tin disulfide (#166) / HSE06+D3(BJ) / calculated maximum bandgap in the neighbourhood of the Fermi energy: 1.865 eV / calculated HOMO-LUMO energy gap ΔEHL: 1.865 eV [lab value: SnS2 (P-3m1): band gap = 2.2 eV (n-type)]
Al3As5BGa (#160), gallium-site zinc, on 1 of 4 sublattice sites / HSE06 / calculated maximum bandgap in the neighbourhood of the Fermi energy: 0.578 eV / calculated HOMO-LUMO energy gap ΔEHL: 0.000 eV
open-framework silicon (Si24), substitutional sodium (site 2 of 3), on 1 of 36 sublattice sites / HISS / calculated maximum bandgap in the neighbourhood of the Fermi energy: 0.567 eV / calculated HOMO-LUMO energy gap ΔEHL: 0.567 eV / cell spin magnetic moment: 1 μB / largest single-site spin moment (m_max): 0.268 μB [lab value: undoped Si (Si24, orthorhombic, Cmcm): band gap = 1.3 eV (direct, approximate value)]
CdS3Zn2 (#8), neutral vacancy on the zinc sublattice (site 4 of 4), 36-atom supercell / DD-RSH-CAM / calculated maximum bandgap in the neighbourhood of the Fermi energy: 2.459 eV / largest single-site spin moment (m_max): 0.313 μB
Se2Te4W3 (#187), selenium-site antimony, on 1 of 8 sublattice sites / HSE06 / calculated maximum bandgap in the neighbourhood of the Fermi energy: 0.737 eV / calculated HOMO-LUMO energy gap ΔEHL: 0.000 eV
As6In7P (#1), arsenic-site antimony (site 2 of 6), on 1 of 12 sublattice sites / HSE06 / calculated maximum bandgap in the neighbourhood of the Fermi energy: 0.445 eV / calculated HOMO-LUMO energy gap ΔEHL: 0.445 eV
zinc metasilicate ilmenite, silicon-site nickel, on 1 of 14 sublattice sites / HSE06 (remark: doubtful) / calculated maximum bandgap in the neighbourhood of the Fermi energy: 3.594 eV
ordered In0.375Ga0.25Al0.375As (#16), indium-site magnesium (site 2 of 3), on 1 of 6 sublattice sites / HSE06 / calculated maximum bandgap in the neighbourhood of the Fermi energy: 1.395 eV / calculated HOMO-LUMO energy gap ΔEHL: 0.000 eV
O4Y2Zn (#12) / RS-DDH / calculated maximum bandgap in the neighbourhood of the Fermi energy: 5.516 eV / calculated HOMO-LUMO energy gap ΔEHL: 5.516 eV
Ta2O5 (Pmmn), Si substituting for O (site 1 of 3), 5% Si / HSE06 / calculated maximum bandgap in the neighbourhood of the Fermi energy: 1.588 eV / calculated HOMO-LUMO energy gap ΔEHL: 0.967 eV [lab value: undoped Ta2O5 (phase not stated): band gap = 4.0 eV (approximate)]
ordered Cd0.75Hg0.25Se0.5Te0.5 (#35) / HSE06 / calculated maximum bandgap in the neighbourhood of the Fermi energy: 0.897 eV / calculated HOMO-LUMO energy gap ΔEHL: 0.897 eV
21R-silicon carbide (#160) / RS-DDH / calculated maximum bandgap in the neighbourhood of the Fermi energy: 2.855 eV / calculated HOMO-LUMO energy gap ΔEHL: 2.855 eV [lab value: band gap = 2.86 eV (21R, exciton energy gap, at 4.2 or 6 K)]
akimotoite (magnesium metasilicate) (#148), magnesium-site iron, on 1 of 8 sublattice sites / HSE06 (remark: doubtful) / calculated maximum bandgap in the neighbourhood of the Fermi energy: 3.997 eV [lab value: undoped MgSiO3 (enstatite, Pbca): band gap = 8.8 eV (300 K, normal-incidence specular reflectance)]
ordered W0.5Mo0.5S1.5Se0.5 (#2), molybdenum-site antimony, on 1 of 4 sublattice sites / r2SCAN+rVV10 (remark: doubtful) / calculated maximum bandgap in the neighbourhood of the Fermi energy: 0.413 eV
Pb6Se7Sn (#12) / r2SCAN / calculated maximum bandgap in the neighbourhood of the Fermi energy: 0.469 eV / calculated HOMO-LUMO energy gap ΔEHL: 0.469 eV
Pb6STe5 (P-1) / HSE06 / calculated maximum bandgap in the neighbourhood of the Fermi energy: 1.127 eV / calculated HOMO-LUMO energy gap ΔEHL: 1.127 eV
SiSe2 (P21/c) / PBEsol+D3 / calculated maximum bandgap in the neighbourhood of the Fermi energy: 2.433 eV / calculated HOMO-LUMO energy gap ΔEHL: 2.433 eV [lab value: SiSe2 (phase not stated): band gap = 2.4 eV]
Al6C3N2 (#166), aluminum-site rhenium (next to 1 N), on 1 of 24 sublattice sites / HSE06 / calculated maximum bandgap in the neighbourhood of the Fermi energy: 0.230 eV / calculated HOMO-LUMO energy gap ΔEHL: 0.000 eV
Rb6Ag3Cr3Se2Cl16 (P1), far pair / HSE06 (remark: doubtful) / calculated maximum bandgap in the neighbourhood of the Fermi energy: 1.242 eV / calculated HOMO-LUMO energy gap ΔEHL: 1.242 eV / cell spin magnetic moment: 7 μB / largest single-site spin moment (m_max): 3.017 μB
Ba3Cu2O5S2Sc2 (#139), neutral vacancy on the oxygen sublattice (site 1 of 2), 28-atom supercell / HSE06 / calculated maximum bandgap in the neighbourhood of the Fermi energy: 1.092 eV / calculated HOMO-LUMO energy gap ΔEHL: 1.092 eV [lab value: undoped Ba3Cu2O5S2Sc2 (I4/mmm): band gap = 3.27 eV (powder, diffuse reflectance)]
tetragonal zirconium oxysulfide (#129), neutral vacancy on the oxygen sublattice, 24-atom supercell / DD-RSH-CAM / calculated maximum bandgap in the neighbourhood of the Fermi energy: 1.752 eV / calculated HOMO-LUMO energy gap ΔEHL: 1.752 eV
zeta-niobium(V) oxide, niobium-site germanium, on 1 of 8 sublattice sites / HSE06 / calculated maximum bandgap in the neighbourhood of the Fermi energy: 2.332 eV / calculated HOMO-LUMO energy gap ΔEHL: 2.332 eV / cell spin magnetic moment: 1 μB / largest single-site spin moment (m_max): 0.824 μB [lab value: undoped Nb2O5 (phase not stated): band gap = 3.4 eV (approximate)]
ordered Ge0.5Si0.5O2 (#14), neutral vacancy on the oxygen sublattice (next to 1 Ge and 2 Si), 36-atom supercell / rSCAN / calculated maximum bandgap in the neighbourhood of the Fermi energy: 3.375 eV / calculated HOMO-LUMO energy gap ΔEHL: 3.375 eV
pyrochlore calcium pyroniobate, niobium-site gold, on 1 of 8 sublattice sites / PBE0 (remark: doubtful) / calculated maximum bandgap in the neighbourhood of the Fermi energy: 1.899 eV [lab value: undoped Ca2Nb2O7 (phase not stated): band gap = 4.3 eV (powder)]